First-principles data

Task: estimate the DFT-PBEsol result for ordered Ba2Zn0.5Cd0.5 in Cmmm (-4.5% isotropic strain within the (001) plane).
Answer: density of states within about 0.2 eV of the Fermi level 1.058 states/eV per atom, energy relative to the unstrained cell 19.26 meV/atom and mean in-plane stress, positive in tension -1.768 GPa

Q: What does PET-MAD-S 1.6 (machine-learned potential) give for Ti2TaMoNb2C6 in C2 (-0.5% isotropic strain within the (001) plane)?
A: The lowest optical phonon at the zone centre (negative if imaginary) is 90.37 cm⁻¹.

Q: What does hybrid DFT (HSE06) give for Pb4CdS5 in R-3m?
A: The computed smallest direct gap is 1.068 eV.

Task: estimate the hybrid DFT (HSE06) result for ordered BeMgSe1.5Te0.5 in R3m.
Answer: computed band gap 2.02 eV

Task: estimate the r2SCAN+D3(BJ)-ATM result for ordered Sc3Al0.5Ga0.5Si2 in C2/m.
Answer: density of states within about 0.4 eV of the Fermi level 0.502 states/eV per atom and energy of mixing from Sc3AlSi2 and Sc3GaSi2 in the Immm structure 0.158 meV/atom

Task: estimate the PET-OMat-S (machine-learned potential) result for Ti2FeCoAl8 in I4/mmm.
Answer: elastic constant C44 115.8 GPa, Poisson's ratio (Hill average) 0.269, longitudinal speed of sound in a polycrystal 7.081 km/s, transverse speed of sound in a polycrystal 3.982 km/s and elastic Debye temperature 541.2 K

Task: estimate the hybrid DFT (HSE06) result for Mg2HfPt3 in P4/mmm (remark: without LO-TO splitting).
Answer: highest zone-center phonon 360 cm-1

Task: estimate the DFT (r2SCAN) result for Ir2CuAl in P4/mmm.
Answer: volume 13.1 Å³/atom

Task: estimate the EAM (force field) result for NiCuAl2 in P3m1 (remark: doubtful: it relaxed to a cell whose proportions differ from the given one's by over 8%).
Answer: lowest optical phonon at the zone centre (negative if imaginary) 85.13 cm⁻¹

Q: What does SevenNet-0 (machine-learned potential) give for ordered AlSb0.6As0.4 in Cm (+2.25% biaxial strain in (001), no Poisson relaxation)?
A: The lowest optical phonon at the zone centre (negative if imaginary) is 66.50 cm⁻¹.

Task: estimate the PET-OMAD-S (machine-learned potential) result for Ag2Pt5Cu in I4/mmm.
Answer: lowest optical phonon at the zone centre (negative if imaginary) 67.53 cm⁻¹

Q: What does hybrid DFT (HSE06) give for Lu2InSn3O6 in C2/m (-1% biaxial strain in the (010) plane)?
A: The density of states within about 0.4 eV of the Fermi level is 0.112 states/eV per atom, the energy relative to the unstrained cell is 2.311 meV/atom and the mean in-plane stress, positive in tension is -2.315 GPa.

Q: What does DFT-PBEsol give for TiTaGe in I4/mmm (remark: without LO-TO splitting)?
A: The highest zone-center phonon is 275 cm-1.

Q: What does PET-OMAD-S (machine-learned potential) give for CaIn2Zn3 in P4/mmm?
A: The highest zone-centre vibration of the computed cell is 186.3 cm⁻¹.

Task: estimate the DFT-PBEsol result for CaNi2Si2N in I4/mmm.
Answer: elastic constant C33 335.7 GPa, elastic constant C44 66.88 GPa, Poisson's ratio (Hill average) 0.324, longitudinal speed of sound in a polycrystal 6.852 km/s, transverse speed of sound in a polycrystal 3.500 km/s and elastic Debye temperature 490.5 K

Task: estimate the hybrid DFT (HSE06) result for RbVOBr4 in C2.
Answer: volume 33.4 Å³/atom

Task: estimate the r2SCAN+D3(BJ) result for NbTe2Cl2 in C2/m.
Answer: volume 27.8 Å³/atom

Q: What does r2SCAN+SOC give for Ti2AuC in R3m?
A: The volume is 13.8 Å³/atom.

Q: What does PET-OMAD-S (machine-learned potential) give for YPd2Sn in Fm-3m (remark: without LO-TO splitting)?
A: The highest zone-center phonon is 174 cm-1.

Task: estimate the r2SCAN+D3(BJ) result for AgNCO in Cmcm.
Answer: volume 14.7 Å³/atom

Task: estimate the DFT (r2SCAN) result for Pt4Au in R-3m.
Answer: lowest optical phonon at the zone centre (negative if imaginary) 31.68 cm⁻¹

Task: estimate the DFT (r2SCAN) result for Li2TlI3 in P-4m2 (pressure: 3 GPa).
Answer: volume 30.5 Å³/atom

Q: What does DFT (r2SCAN) give for ordered ZrSiTe0.5Se0.5 in P4mm (-1% isotropic strain within the (110) plane)?
A: The lowest optical phonon at the zone centre (negative if imaginary) is 85.42 cm⁻¹.

Q: What does AM05 give for Mg2HgZn3Te6 in P3m1 (remark: doubtful: it includes the strain energy of another functional's geometry)?
A: The formation energy is -0.49 eV/atom.

Task: estimate the DFT (r2SCAN) result for NaAlPH in P63mc (pressure: 10 GPa).
Answer: change in volume -16.12 %

Task: estimate the DFT (r2SCAN) result for CaO2 in Pna21.
Answer: lattice constant a 7.036 Å, lattice constant b 3.581 Å, lattice constant c 5.907 Å, density 3.217 g/cm³, mean distance to the nearest neighbour 1.783 Å and shortest distance from Ca to its first shell of neighbours 2.365 Å
As measured, it has a = 7.103, b = 3.594, c = 5.926 Å (synchrotron powder X-ray diffraction, on the paper's own axes). As measured, CaO2 (I4/mmm) has a density of 3.23 g/cm³.

Q: What does DFT-PBEsol give for cubic spinel CdIn2O4 (+1.2% isotropic strain within the (111) plane) (remark: without LO-TO splitting)?
A: The highest zone-center phonon is 570 cm-1.

Q: What does DFT (r2SCAN) give for AgAuCuSbTe4 in P222?
A: The volume is 27.3 Å³/atom.

Q: What does optB88-vdW give for CsAgAlF6 in C2 (at the lattice parameters of RbAgAlF6)?
A: The density of states within about 0.2 eV of the Fermi level is 0.727 states/eV per atom.

Q: What does HISS give for ordered Sn0.5Ge0.5 in P3m1 (-0.75% isotropic strain within the (11-20) plane)?
A: The volume is 27.5 Å³/atom.

Task: estimate the WC result for BaAg2As2 in I4/mmm (at the lattice parameters of BaAg2Si2).
Answer: density of states within about 0.2 eV of the Fermi level 0.339 states/eV per atom

Task: estimate the PET-MAD-S 1.6 (machine-learned potential) result for CaMgO2 in Pmmn (+0.8% isotropic strain within the (001) plane).
Answer: energy relative to the unstrained cell 1.312 meV/atom and mean in-plane stress, positive in tension 2.246 GPa